We ran r2SCAN+rVV10 on ClF3 (P1) and found that its volume is 15.6 A^3/atom. As measured, ClF3 (P21/c) has a volume of 16.09 Å³/atom (diffraction). When MgTiSeCl3 (P21/m) is calculated with r2SCAN+U+rVV10, the volume is 22.7 A^3/atom. We ran r2SCAN+U+rVV10 on orthorhombic WNCl2 (Imm2) and found that its volume is 20.1 A^3/atom. We ran GGA-PBE on orthorhombic Ba2KO (Cmme) and found that its volume is 54.9 A^3/atom.